First-principles data

compound, space group, system, method, remark, highest zone-center phonon [cm⁻¹], observed
Rb2VCl3F, Immm, +1.6% uniaxial strain along [001], r2SCAN meta-GGA, not the ground state; without LO-TO splitting, 367, -
Cs1 Li1 S1, "P4/nmm, No. 129", -, DFT (PBEsol), without LO-TO splitting, 382, -
TlCoCl3, P63/mmc, -, PET-OMat-S (machine-learned potential), without LO-TO splitting, 254, -
ordered CdS0.2Se0.8, "I-4m2, No. 119", -, Stillinger-Weber (force field), without LO-TO splitting, 366, -
As2 B3 Ga1 Sb2, "Cm, No. 8", uniaxial strain ∥ [010]: -2%, DFT (PBEsol), without LO-TO splitting, 629, -
As1 Cd1 Ga1 Se1, "R3m, No. 160", -, PET-OMat-S (machine-learned potential), without LO-TO splitting, 231, -
Ba1 Ni2 P2, "I4/mmm, No. 139", "biaxial ε∥ = +2.4%, (001) plane", r2SCAN meta-GGA, without LO-TO splitting, 326, -
AgAlO2, Pna21, "+4.5% uniaxial strain along [001], other dimensions held", r2SCAN meta-GGA, without LO-TO splitting, 820, "unstrained AgAlO2 (3-layer polytype, R-3m): highest zone-centre phonon = 711 cm⁻¹ (powder, Raman)"
Hg2 Pb1 Te4 Zn1, "P-4m2, No. 115", -, DFT-LDA, without LO-TO splitting, 173, -
Al5 Bi3 Se3, "Pmm2, No. 25", -, DFT (PBEsol), without LO-TO splitting, 398, -
L12 tantalum trialuminide, -, -, r2SCAN meta-GGA, without LO-TO splitting, 346, -
F6 Fr1 Pt1, "R-3m, No. 166", -, HSE03, doubtful: the cell isn't fully relaxed; without LO-TO splitting, 653, -